First-principles data

DD-r2SCANH gives Ga₄NP₂As (space group I-42m, No. 121) (+3.6% shear strain between [110] and [001]) a calculated lowest direct band-gap energy E_dir of 1.486 eV. MS-PBEl gives Ti2PtAl3 (space group P3m1) an electronic density of states near the Fermi level (within about 0.2 eV) of 0.553 states/eV per atom. r2SCAN+rVV10 predicts that ordered Ge₀.₅Si₀.₅C (space group P-6m2, No. 187) (at 1.5 GPa) has a volume of 14.3 Å3/atom. PET-OMat-S (machine-learned potential) predicts that Zr₂VAlN₂ (space group Imm2, No. 44) has a ΔHf of -0.81 eV per atom. DFT-PBEsol gives zirconium disulfide (space group Fd-3m, No. 227) a Hill-averaged Poisson ratio of 0.224, a polycrystalline longitudinal sound velocity of 4.577 km s⁻¹, a polycrystalline shear wave velocity of 2.730 km s⁻¹ and a Debye temperature from elastic constants of 317.6 K. WC predicts that 3C-aluminum nitride (+3% biaxial strain in the (001) plane) has a volume of 10.8 Å3/atom. In the lab, unstrained AlN (P63mc) shows a volume of 10.43 Å³/atom (diffraction). PET-OMAD-S (machine-learned potential) gives ordered In₀.₂Al₀.₈P (space group R3m, No. 160) (at 3 GPa) a volume of 20.6 Å3/atom. DFT-PBEsol predicts that Ti4AlGe (space group I422) has a lowest zone-center optical phonon frequency (negative if imaginary) of 89.44 cm^-1. DFT-PBEsol predicts that TaWMoSi6 (space group Fmm2) (remark: without LO-TO splitting) has a highest phonon wavenumber at q = 0 (without LO–TO splitting) of 416 cm^-1. DFT-HSE06 predicts that Y₂Pt₃NiAl₂ (space group P3m1, No. 156) has an electronic density of states near the Fermi level (within about 0.2 eV) of 0.426 states/eV per atom. DFT-PBEsol gives TiNbAl2 (space group Fm-3m) a crystal density of 5.038 g cm⁻³, a mean nearest-neighbour (NN) spacing of 2.752 Å, a lattice parameter a of 6.356 Å and an average distance from the Al site to its 8 nearest neighbors of 2.752 Å. DFT-PBEsol gives akimotoite (MgSiO3) (space group R-3) (+1.5% uniaxial strain along [1-100]) a lowest zone-center optical phonon frequency (negative if imaginary) of 276.3 cm^-1, a relative permittivity εr (electronic contribution, averaged over directions) of 3.216 and a mean long-wavelength refractive index of 1.793. In the lab, unstrained MgSiO3 (Pbca) shows an electronic permittivity of 2.69 (along b, 60 K, polarised infrared reflectance). In the lab, unstrained MgSiO3 (clinoenstatite) shows a refractive index of 1.66 (at 589 nm, single value).